DFT results

Task: estimate the r²SCAN result for CuRh2O4 (I4_1/amd).
Answer: average volume per atom 10.9 Å³/atom
Experiment gives CuRh2O4 (I41/amd) a volume of 10.76 Å³/atom (295 K, diffraction).

Q: What does r2SCAN+U, scaled to measurement give for scheelite-type CaZnF4?
A: The Eem(Mn²⁺) from r²SCAN+U is 2.17 eV.

Q: What does r2SCAN+rVV10 give for LuCdAsSe (P6_3mc)?
A: The calculated band-gap energy is 1.30 eV.

Q: What does r²SCAN give for the (102) surface of Ni2CuZn2Si (P4/mmm) (no spin)?
A: The E_surf is 1.55 J m⁻².

Task: estimate the r²SCAN result for CsInO2 (Pna2_1).
Answer: magnetization M 0.00 μB per atom

Task: estimate the HSEsol result for Ca2La2NiO7 (Pc).
Answer: heat of formation -2.78 eV per atom

Q: What does r²SCAN give for Ba4CuNiTi2O12 (C2/m)?
A: The heat of formation is -2.56 eV per atom.

Q: What does GGA-PBEsol give for Ti2Ir3Ga (100) (C2/m)?
A: The E_surf is 2.40 J m⁻².

Q: What does HSE06+D3 give for Ti6PNS13 (R3)?
A: The magnetization M is 0.00 μB per atom.

Q: What does r²SCAN give for Hf4V2O (Fd-3m)?
A: The modulus of rigidity (G) is 69 GPa and the tensile modulus is 174 GPa.

Q: What does r²SCAN give for Co7NiGe16 (Fm-3m)?
A: The compression modulus is 139 GPa.

Task: estimate the r²SCAN result for TaIr7 (P-3m1) (no spin).
Answer: heat of formation -0.34 eV per atom

Task: estimate the r2SCAN+rVV10 result for InAlSe2 (C2/c).
Answer: modulus of rigidity (G) 7 GPa and tensile modulus 19 GPa

Task: estimate the r²SCAN result for Ni2Sn (P63/mmc).
Answer: average volume per atom 13.6 Å³/atom

Q: What does r²SCAN give for MgHfZrCN2 (P3m1)?
A: The compression modulus is 204 GPa.

Q: What does r2SCAN+D3 give for Ti2PTeS (R3m)?
A: The average volume per atom is 19.5 Å³/atom.

Q: What does HSE give for MgNi2Sn (Fm-3m)?
A: The ρ is 7.58 g/cm3 and the energy relative to competing phases is -15 meV/atom.

Task: estimate the the study of doping limits (r2SCAN+rVV10, against HSE06's band edges) result for Mg3TeSe2 (Cmcm).
Answer: EF − EV at the p-type doping limit -0.16 eV, n-type pinning energy below the CBM 0.01 eV and larger of the n-type and p-type doping limits 0.01 eV

Task: estimate the r²SCAN result for V4Cd2C3 (P-3m1).
Answer: magnetization M 0.00 μB per atom

Task: estimate the r²SCAN result for Ba4Sm2Cu5TaO14 (001) (P4/mbm).
Answer: E_surf 1.34 J m⁻²

Q: What does r²SCAN give for the (10-11) surface of LiIrPt3Zn3 (R-3m)?
A: The E_surf is 1.70 J m⁻².

Q: What does r²SCAN give for Sm2MgZrO6 (11-2) (P2_1/c) (against: GaAs) (remark: 4f levels left out)?
A: The semilocal IP is 6.94 eV and the EA (semi-local DFT) is 1.94 eV.

Q: What does HSE give for Ba5Si4O8Cl10 (P-3m1)?
A: The calculated Eg^dir is 5.79 eV and the calculated SOC-corrected band gap is 5.64 eV.

Q: What does r²SCAN give for SiB38N37 (0001) (P3)?
A: The E_surf is 0.01 J m⁻².